First-principles data

Sc<sub>3</sub>AsTe<sub>2</sub> in C2/c, neutral vacant Sc site (Va<sub>Sc</sub>) (site 1 of 2), 36-atom supercell | PBEsol | mean density of states in a window of roughly ±0.4 eV centred on E<sub>F</sub>: 0.480 states/eV per atom
FeNaS<sub>2</sub>O<sub>8</sub> in C2/m | r²SCAN (remark: not the ground state; doubtful) | lattice constant c: 7.081 Å; vs experimental value: a = 8.02, b = 5.14, c = 7.18 Å (on the paper's own axes)
ZnPd<sub>6</sub>Cr in Pmmm, Pt at the Pd position (Pt<sub>Pd</sub>) (next to 2 Cr, 8 Pd and 2 Zn), 1 out of 24 | MACE-MPA-0 (machine-learned potential) | energy of substitution: -0.2 eV
Ni<sub>5</sub>Pd<sub>7</sub>, film, in (100) orientation,, slab thickness of about 11 Å | HSE06 | magnetization M: 0.6 μB/atom
NbLaBa<sub>2</sub>O<sub>6</sub> in C2/m, Zn at the Nb position (Zn<sub>Nb</sub>), 1 out of 4 | PBEsol | calculated highest occupied to lowest unoccupied eigenvalue gap: 0.000 eV
In<sub>5</sub>CuS<sub>4</sub>Se<sub>4</sub> in P-42m, neutral S-on-Se antisite defect (S<sub>Se</sub>), vs. pure elements, 28 atoms/cell | PET-OMat-S (machine-learned potential) | energy of formation: 0.0 eV
Hf<sub>5</sub>N<sub>4</sub> in R-3m, Zr at the Hf position (Zr<sub>Hf</sub>) (site 1 of 3), 1 out of 20 | PBEsol | energy of substitution: -0.1 eV
Mn<sub>6</sub>ZrGe<sub>6</sub> in P6/mmm | r²SCAN | E<sub>form</sub>: -0.3 eV/atom